## CdRh2O4 (No. 227), on the lattice of ZnRh2O4
PBEsol results
remark: doubtful
static dielectric constant: 11.6

## alpha-gallium oxide
r2SCAN results
static dielectric constant: 14.1
experiment: Ga2O3 (alpha, corundum, R-3c): static permittivity = 12.14 (film, in the basal plane, 300 K, infrared ellipsometry with LST relation)

## ScInN2 (No. 166), +2% biaxial strain in the (0001) plane, other dimensions held
PBE results
remark: doubtful
static dielectric constant: 67.9

## MgCd2S3 (No. 156)
PBE results
static dielectric constant: 8.8